Computed values

## NiTeO3 [Pnma]
PBE+U results
magnetic moment: 0.00 μB/atom

## MnPdPtNi [Pmmm]
GGA-PBE results
lattice parameter a: 3.709 Å
length of lattice vector b: 3.856 Å
lattice constant c: 3.888 Å
calculated density: 12.40 g/cm³
nearest-neighbor distance averaged over all atoms: 2.675 Å
min. Pt–1NN distance: 2.675 Å

## ordered Zr$_{0.5}$Ti$_{0.5}$N [P4/mmm, #123]
PET-OMat-S (machine-learned potential) results
K$_0$: 255 GPa

## ordered GeS$_{0.25}$Se$_{0.5}$Te$_{0.25}$ [Pm, #6], ε$_{biax}$ = +1% in the (001) plane
GW (G₀W₀@PBE) results
calculated electronic band gap: 1.01 eV

## ordered Sc$_{0.5}$Al$_{0.5}$N [P4/mmm, #123], -2% [100] uniaxial strain
RPBE results
remark: without LO-TO splitting
highest phonon wavenumber at q = 0 (without LO–TO splitting): 597 cm⁻¹

## Li$_2$GeTeO$_6$ [R3, #146], ε$_{biax}$ = -1.5% in the (11$\bar{2}$0) plane
LDA results
average electron effective mass: 0.56 mₑ

## Ba3ZrTi2O9 [Pmm2], at 8 GPa
r²SCAN results
atomic volume: 13.0 Å3/atom

## Co$_3$Ni$_4$Cu [P3m1, #156], ε$_{biax}$ = -1% in the (10$\bar{1}$0) plane
MACE-MPA-0 (machine-learned potential) results
atomic volume: 10.9 Å3/atom

## Bi$_4$CrCo$_3$O$_{12}$ [R3, #146]
PBE+U results
max. atomic spin moment m$_s$: 2.840 Bohr magnetons

## ZnGaAlO$_4$ [Imma, #74]
GGA-PBEsol results
lattice parameter a: 5.774 Å
length of lattice vector b: 5.849 Å
lattice constant c: 8.243 Å
calculated density: 5.394 g/cm³
nearest-neighbor distance averaged over all atoms: 1.937 Å
min. Ga–1NN distance: 1.982 Å

## In$_2$Ga [Fmmm, #69], Fmm2 ordering
LAK results
remark: doubtful: it includes the strain energy of another functional's geometry
ΔE relative to the Fmmm configuration: 0.202 meV atom⁻¹

## lanthanum lutetium oxide [I4/mcm, #140]
GGA-PBE results
remark: without LO-TO splitting
highest phonon wavenumber at q = 0 (without LO–TO splitting): 741 cm⁻¹

## TaVN$_2$ [P$\bar{6}$m2, #187], 100% unlike-species pairs, P$\bar{6}$m2 ordering
PET-MAD-S 1.6 (machine-learned potential) results
atomic volume: 11.3 Å3/atom

## iron(III) sulfide [R$\bar{3}$c, #167]
WC results
calculated electronic band gap: 0.00 eV

## NiSbTe$_4$ [P2/m, #10], ε$_{biax}$ = -0.8% in the (010) plane
PBE+D3(BJ) results
calculated electronic band gap: 0.00 eV

## AgGaSeTe [P3m1]
PBE+D3(BJ) results
DOS near E$_F$ (about ±0.4 eV): 0.524 states/eV per atom

## Ti2MoPt [Fm-3m]
LDA (VWN) results
DOS near E$_F$ (about ±0.2 eV): 0.393 states/eV per atom
average Fermi velocity: 3.600 10⁵ m/s

## ThCu$_2$ [P6/mmm, #191]
r2SCAN+rVV10 results
atomic volume: 18.9 Å3/atom
measured: volume 19.29 Å³/atom (diffraction)

## layered LiNiO2 [R-3m], -1.5% biaxial strain in the (0001) plane
GGA-PBE results
average Fermi velocity: 1.614 10⁵ m/s
spin polarization P close to the Fermi level: 99.97 %
max. atomic spin moment m$_s$: 0.766 Bohr magnetons
E$_{strain}$: 4.198 meV atom⁻¹
average in-plane stress (tensile positive): -4.986 GPa

## Ag$_5$CuSn$_2$ [Immm, #71], ε$_{biax}$ = +2.4% in the (010) plane
GGA-PBE results
DOS near E$_F$ (about ±0.2 eV): 0.340 states/eV per atom
E$_{strain}$: 4.920 meV atom⁻¹
average in-plane stress (tensile positive): 1.426 GPa

## β-mercurous molybdate, +0.8% [001] uniaxial strain
HSE06@PBE results
remark: doubtful: the k-points may have missed a band edge, or a crossing of bands
calculated electronic band gap: 2.92 eV

## TiTa [Cmmm, #65], fixed HfTa cell
r²SCAN results
calculated electronic band gap: 0.00 eV

## RbLuAg8Sb4 [C2/m]
PET-OMAD-S (machine-learned potential) results
lowest zone-center optical phonon frequency (negative if imaginary): 34.75 cm⁻¹

## Pb$_2$ZrNbO$_6$ [Pmm2, #25]
GGA-PBE results
DOS near E$_F$ (about ±0.2 eV): 0.285 states/eV per atom

## TiWGe [P$\bar{6}$2m, #189]
optB88-vdW results
calculated electronic band gap: 0.00 eV

## titanium dioxide [Fd$\bar{3}$m, #227], ε$_{biax}$ = -0.75% in the (110) plane
GLLB-SC results
remark: doubtful
harmonic average of the effective mass of holes over crystal directions: 1.752 mₑ
measured: unstrained TiO2 (anatase, I41/amd): hole mass 0.8 m_e (298 K)

## Ta5N6 [P63/mcm], +1.6% uniaxial strain along [11-20]
GGA-PBE results
E$_{strain}$: 3.699 meV atom⁻¹
stress along the uniaxial loading direction (positive for tension): 6.742 GPa

## ordered AlSe$_{0.5}$S$_{0.5}$, two-dimensional (2D) nanosheet
PBE+D3(BJ) results
remark: doubtful: it includes the strain energy of another functional's geometry
ΔH$_f$: -0.73 eV per atom

## Ba$_2$PbSnF$_8$ [P4mm, #99]
PET-MAD-S 1.6+D3(BJ) (machine-learned potential) results
K$_0$: 40 GPa

## oxygen [P3$_2$21, #154]
vdW-DF-C09 results
remark: doubtful
average electron effective mass: 2.65 mₑ

## ordered Ga$_{1.5}$Al$_{0.5}$O$_3$ [Cm, #8], -0.75% [001] uniaxial strain
GLLB-SC results
calculated direct gap E$_g$,dir: 4.928 eV
measured: Ga1.5Al0.5O3 (alloy, monoclinic beta, C2/m): band gap 5.15 eV (film, XPS energy loss onset)

## lithium gallium selenide [I$\bar{4}$2d, #122]
GGA-PBE results
elastic constant C$_{13}$: 30.65 GPa
elastic constant C$_{33}$: 52.34 GPa
elastic constant C$_{44}$: 26.81 GPa
Poisson's ratio from the Hill-averaged bulk and shear moduli: 0.285
polycrystalline P-wave velocity: 3.850 km/s
v$_t$ (polycrystal): 2.111 km/s